Simulation summary

HSEsol run on PbBi2S4 in Pnma finished: computed band gap = 1.4 eV
r2SCAN run on Ga2Ti2O7 in P21/c finished: computed band gap = 3.8 eV
HSE06 run on Ca3 O8 Ta2 in I4₁/a, tetragonal finished: computed band gap = 5.9 eV
HSE06 run on scheelite-type potassium tetraoxotechnetate(VII) finished: computed band gap = 4.8 eV
HSE06 run on Ga2 Nd2 Se1 in R3̄m, rhombohedral (remark: 4f levels left out) finished: computed band gap = 0.0 eV
an optimally tuned hybrid with spin-orbit coupling run on Ag2 Be1 S4 Si1 in I4̄, tetragonal finished: computed band gap = 3.9 eV
HSE06 run on Ba1 O10 Si3 Y2 in P2₁/m, monoclinic finished: computed band gap = 6.7 eV
G0W0 with spin-orbit coupling run on Ag2 Cd1 Ge1 S1 Se3 in Cm, monoclinic finished: computed band gap = 1.0 eV
HSE06 run on Ga2 I6 Sn1 in R3, rhombohedral finished: computed band gap = 2.7 eV
HSE06 run on Ba1 Ge1 Li2 Se4 in I4̄2m, tetragonal finished: computed band gap = 2.3 eV [expt.: band gap = 2.4 eV (tetragonal)]
an optimally tuned hybrid with spin-orbit coupling run on HfO₂ (hafnium dioxide) in P4₂/nmc, tetragonal finished: computed band gap = 7.0 eV [expt.: HfO2 (phase not stated): band gap = 5.9 eV]
G0W0 with spin-orbit coupling run on cubic perovskite barium metasilicate finished: computed band gap = 3.9 eV
DD-r2SCANH with spin-orbit coupling run on Ag5BiO4 in P21/c finished: computed band gap = 2.7 eV
HSEsol run on As1 In1 S4 in I4̄, tetragonal finished: computed band gap = 3.0 eV
r2SCAN+rVV10 run on C3 N8 O6 in P2₁2₁2, orthorhombic finished: computed band gap = 2.7 eV
an optimally tuned hybrid with spin-orbit coupling run on Hf7 O16 Si1 in P1, triclinic finished: computed band gap = 7.0 eV
DD-RSH-CAM with spin-orbit coupling run on phoenicochroite (lead chromate oxide) finished: computed band gap = 3.5 eV [expt.: Pb2CrO5 (C2/m): band gap = 2.2 eV (film, spectral photoconductivity)]
HSE06 run on Ra3Lu4O9 in R-3 finished: computed band gap = 4.6 eV
HSE06+D3 run on PbZrO3 in R-3 finished: computed band gap = 3.8 eV
r2SCAN run on O7 Pb3 Ti2 in Cmc2₁, orthorhombic finished: computed band gap = 2.8 eV
an optimally tuned hybrid with spin-orbit coupling run on Ba3 O5 Ti1 in I4/mcm, tetragonal finished: computed band gap = 4.8 eV
HSE06 run on RbBiTe2 in R-3m finished: computed band gap = 1.6 eV
r2SCAN+rVV10 run on Tl2BeCl4 in P21/m finished: computed band gap = 4.0 eV
HSE06 run on In4Sb2S9 in P-3c1 finished: computed band gap = 1.4 eV
r2SCAN+rVV10 run on Cu2 Se1 Si1 Te2 in Imm2, orthorhombic finished: computed band gap = 0.0 eV
HSE06 run on Al2TeSe2 in I41md finished: computed band gap = 3.2 eV
r2SCANh run on Al2 As3 Ga1 in Cc, monoclinic finished: computed band gap = 2.2 eV
r2SCAN run on Ni1 Pr1 in Cmcm, orthorhombic (remark: 4f levels left out) finished: computed band gap = 0.0 eV
HSE06 run on Ga3 In2 P3 S3 in Pmm2, orthorhombic finished: computed band gap = 2.2 eV
r2SCAN run on Mo1 Os3 in P6₃/mmc, hexagonal finished: computed band gap = 0.0 eV
HSE06 run on KLiS in P63/mmc finished: computed band gap = 3.8 eV
r2SCANh run on Nb3 O12 Rb1 Te2 in Pbcm, orthorhombic finished: computed band gap = 3.8 eV